As measured, GaAl2N3 (alloy, P63mc) has a band gap of 4.87 eV (film, optical transmittance and reflectance). GGA-PBEsol gives GaAl2N3 (Imm2) a calculated minimum vertical band gap of 3.200 eV.
PBE0+SOC predicts that RbIn4I5 (I4/m, tetragonal) (+2.25% biaxial strain in the (001) plane, other dimensions held) has a calculated minimum vertical band gap of 3.148 eV, a ΔE vs. the undeformed cell of 4.383 meV/atom and a mean in-plane stress (negative in compression) of 0.627 GPa.
HSE predicts that Hf3SnO8 (I-42m) (+3.6% biaxial strain in the (001) plane) has a calculated minimum vertical band gap of 4.885 eV.
HSE12s predicts that ordered Mg0.2Zn0.8Se (I-4, tetragonal) has a calculated minimum vertical band gap of 2.825 eV.
RS-DDH predicts that Sc4S3O4 (Amm2, orthorhombic) has a calculated minimum vertical band gap of 2.604 eV.
Experiment gives unstrained ZnS (sphalerite, F-43m) a band gap of 3.6 eV (at Γ). HSE gives 10H-ZnS (P63mc) (-1.5% biaxial strain in the (11-20) plane) a calculated minimum vertical band gap of 3.430 eV.
HSE gives GaAl2BN4 (I-4, tetragonal) (at 6 GPa) a calculated minimum vertical band gap of 4.381 eV.
GGA-PBEsol gives CaSb2S3O (Cm, monoclinic) (on the lattice of CaIn2S3O) a calculated minimum vertical band gap of 0.964 eV.
HSE predicts that CaSe2 (C2/c) has a calculated minimum vertical band gap of 1.381 eV.
In the lab, ZnO (wurtzite, P63mc) shows a band gap of 3.4 eV (300 K). HSE predicts that sodalite-type ZnO has a calculated minimum vertical band gap of 2.702 eV.
evGW0@r2SCAN gives LaScNb2O8 (I-4, tetragonal) a calculated minimum vertical band gap of 5.772 eV.
EV93 gives Ga4BAs5 (I-4m2, tetragonal) a calculated minimum vertical band gap of 0.781 eV.
r²SCAN predicts that PbCd4Se5 (Imm2, orthorhombic) has a calculated minimum vertical band gap of 1.810 eV.
HSE gives Al4N3As (Cm) (remark: doubtful) a calculated minimum vertical band gap of 0.385 eV.
DFT-LDA predicts that 1T-HfS2 (+0.5% biaxial strain in the (0001) plane) has a calculated minimum vertical band gap of 1.732 eV.
PBE0 gives CuNCO (Cmcm, orthorhombic) a calculated minimum vertical band gap of 4.274 eV.